Calculated properties

[PBEsol] LaSc2InN in P4/mmm, no. 123: density of states within about 0.4 eV of the Fermi level = 0.598 states/eV per atom, highest zone-centre vibration of the computed cell = 449.9 cm⁻¹
[PET-OMAD-S (machine-learned potential)] TiRuAl6 in P4/mmm, no. 123: elastic constant C44 = 82.85 GPa, Poisson's ratio (Hill average) = 0.303, longitudinal speed of sound in a polycrystal = 6.462 km/s, transverse speed of sound in a polycrystal = 3.438 km/s, elastic Debye temperature = 466.1 K
[GW (G0W0@HSE06)] ScAlF6 in Fm-3m, no. 225: calculated band gap = 12.30 eV
[SevenNet-0 (machine-learned potential)] CoPt5 in P-62m, no. 189: lowest optical phonon at the zone centre (negative if imaginary) = 57.16 cm⁻¹
[r²SCAN+D3(BJ)-ATM] strontium carbonate (SrCO3) in R3m, no. 160, +1% strain applied along the [1-100] axis: volume = 12.7 Å³ per atom [observed: unstrained SrCO3 (Pnma): volume = 12.84 Å³/atom (diffraction)]
[PBEsol] BaAu3B2 in P6/mmm, no. 191: resistivity times mean free path, ρλ (in the basal plane) = 13.02 10⁻¹⁶ Ω m², resistivity times mean free path, ρλ (along c) = 10.42 10⁻¹⁶ Ω m², Poisson's ratio (Hill average) = 0.329, longitudinal speed of sound in a polycrystal = 4.057 km/s, transverse speed of sound in a polycrystal = 2.050 km/s, elastic Debye temperature = 269.9 K
[r2SCAN] 9R-zinc sulfide: static dielectric constant = 8.4 [observed: ZnS (F-43m): static permittivity = 8.32 (experimental value quoted from earlier work)]
[PBEsol] ordered Sn0.5Ge0.5 in C2/m, no. 12: density of states within about 0.2 eV of the Fermi level = 0.437 states/eV per atom, mean Fermi velocity = 9.880 10⁵ m/s, Drude plasma energy (mean over directions) = 8.586 eV, resistivity times mean free path, ρλ (mean over directions) = 8.382 10⁻¹⁶ Ω m²
[LDA] NbVS3Te in P3m1, no. 156: net magnetic moment = 0.08 μB per atom
[r2SCAN] rhombohedral perovskite lanthanum aluminate, +2% strain applied along the [11-20] axis: mean transverse strain = -0.449 %
[LDA] Ni4Cu3 in R3, no. 146, using the Pt4Cu3 cell parameters: calculated band gap = 0.00 eV
[rVV10] Hf5S3Se5Te2 in P3m1, no. 156, +1.5% isotropic strain within the (0001) plane: volume = 26.4 Å³ per atom